With DFT (r2SCAN), we obtain for orthorhombic BaCu2S2 a volume of 19.3 Å³/atom. In experiments on BaCu2S2 (Pnma), the volume is 19.67 Å³/atom (diffraction).
With DFT (r2SCAN), we obtain for LiNd3SiS7 (P6_3) an electronic permittivity by r2SCAN of 6.37.
With DFT (r2SCAN), we obtain for the (001) surface of BaMgAl (P4/nmm) a work function of 1.96 eV.
Calculations on NiFe4Te4 (I4/m) with DFT (r2SCAN) yield a bulk modulus of 57 GPa.
Calculations on the (001) surface of ThTe3 (P2_1/m) with vdW-DF-cx yield a surface energy of 0.17 J/m2.
Calculations on the (10-1) surface of Sn(PO4)(OH)·H2O (P2_1/c) with DFT (r2SCAN) yield a surface energy of 0.46 J/m2.
With r2SCAN+rVV10, we obtain for the (001) surface of Sr3SnS (Pnma) a surface energy of 0.65 J/m2.
With DFT (r2SCAN), we obtain for the (113) surface of CaYHf8C3N7 (P2/m) (remark: on (113), N next to Y, H to Ca, N and Y) a barrier to splitting adsorbed NH3 in r2SCAN of 0.56 eV and a transition-state energy for splitting NH3 in r2SCAN of -0.35 eV.
With hybrid DFT (HSE06), we obtain for BiSbO3(SeO4) (P-3) a computed least direct gap of 4.06 eV and a computed band gap with spin-orbit coupling of 3.74 eV.
With DFT (r2SCAN), we obtain for AlB12C6N10 (Pmm2) a density of 2.30 g/cm³, an energy above competing phases of 107 meV/atom, a cohesive energy of 6.79 eV/atom and a states at Fermi level of 0.02 per eV per atom.
With r2SCAN+U, we obtain for Mg8Ni15RhO24 (Cmm2) a bulk modulus of 196 GPa.
Calculations on TlRhTe2 (P6_3/mmc) (spin-paired calculation) with r2SCAN+rVV10 yield a volume of 26.3 Å³/atom.